Computed values

rhombohedral Pb$_{3}$CdSe$_{2}$Te$_{2}$ (#166) by r2SCAN -> volume 30 Å³/atom
trigonal cadmium hexafluorozirconate (#163), ε$_{biax}$ = -1.5% in the (0001) plane by HSE06 -> volume 17 Å³/atom
orthorhombic MnFe$_{4}$Pt$_{3}$Pd$_{4}$ (#47) by PET-OMat-S (machine-learned potential) (remark: not the ground state) -> volume 14 Å³/atom
orthorhombic V$_{3}$GeN (#63), ε$_{biax}$ = +2.4% in the (001) plane by r2SCAN -> volume 12 Å³/atom
Zr2Nb2Ge3 (C2/m) by HISS -> volume 18 Å³/atom
rhombohedral Ca$_{4}$CdSn$_{2}$ (#166), pressure: 4 GPa by PBEsol -> volume 27 Å³/atom
rhombohedral Zr$_{2}$WNb$_{2}$C$_{5}$ (#166) by r2SCAN -> volume 12 Å³/atom
rhombohedral CsErS$_{2}$ (#166) by PET-OMat-S (machine-learned potential) -> volume 29 Å³/atom
PdAuCu3In (P3m1) by r2SCAN -> volume 15 Å³/atom
cubic Pt$_{7}$Pd (#225), ε$_{biax}$ = +2.25% in the (001) plane by PBEsol -> volume 15 Å³/atom
orthorhombic Na$_{3}$PuO$_{4}$ (#69), ε$_{biax}$ = +3.6% in the (001) plane by PET-OMat-S (machine-learned potential) -> volume 14 Å³/atom; vs lab value: unstrained Na3PuO4 (Fmmm): volume = 13.32 Å³/atom (298 K, diffraction)
tetragonal CoPd$_{2}$ (#139) by PET-OMat-S (machine-learned potential) -> volume 14 Å³/atom